## trigonal W₂MoO₉ [P3̄m1]
PET-MAD-S 1.6 (machine-learned potential) results
average volume per atom: 13.7 Å³/atom

## hexagonal Cr₂PSi [P6̄m2]
DFT (PBE) results
average volume per atom: 12.4 Å³/atom

## rhombohedral In₄Ga₃PAs₆ [R3m], -1.5% uniaxial strain along [0001]
DFT (r2SCAN) results
average volume per atom: 25.4 Å³/atom

## orthorhombic NiSi [Pmmn], +2.4% uniaxial strain along [010]
rev-vdW-DF2 results
remark: doubtful: it relaxed to a cell whose proportions differ from the given one's by over 8%
average volume per atom: 11.7 Å³/atom
measured: unstrained NiSi (Pnma): volume 12.10 Å³/atom (diffraction)

## HfSnO4 [P-4m2]
DFT (LDA) results
average volume per atom: 11.0 Å³/atom

## rhombohedral TaWSi₂ [R3̄m]
DFT (r2SCAN) results
average volume per atom: 16.2 Å³/atom

## rhombohedral PtNiTe₂ [R3m], +1.5% biaxial strain in the (0001) plane
DFT (LDA) results
average volume per atom: 20.8 Å³/atom

## rock-salt CdO
DFT (PBEsol) results
average volume per atom: 13.0 Å³/atom
measured: volume 12.95 Å³/atom (diffraction)

## Sn2SiGeO8 [Pmmm], +0.5% biaxial strain in the (001) plane
DFT (PBEsol) results
average volume per atom: 10.6 Å³/atom

## Li2TaNbO6 [R3], -2% uniaxial strain along [0001]
optB88-vdW results
average volume per atom: 10.7 Å³/atom

## 4H-GeC, -2% biaxial strain in the (0001) plane
GFN1-xTB (tight binding) results
average volume per atom: 12.0 Å³/atom

## orthorhombic TaNb₃Co₁₂ [Pmm2]
DFT (PBEsol) results
average volume per atom: 11.6 Å³/atom

## willemite-II Si₃N₄
PBE+D3(BJ) results
average volume per atom: 9.6 Å³/atom
measured: Si3N4 (P63/m): volume 10.40 Å³/atom (295 K, diffraction)

## orthorhombic NaNiVO₄ [Cmcm]
PBE+U results
average volume per atom: 12.1 Å³/atom

## monoclinic Sc₂AlGaO₆ [Cm], at 4 GPa
MACE-MPA-0 (machine-learned potential) results
average volume per atom: 11.0 Å³/atom

## orthorhombic CoAgInSb [Pmn2₁]
DFT (PBE) results
average volume per atom: 20.4 Å³/atom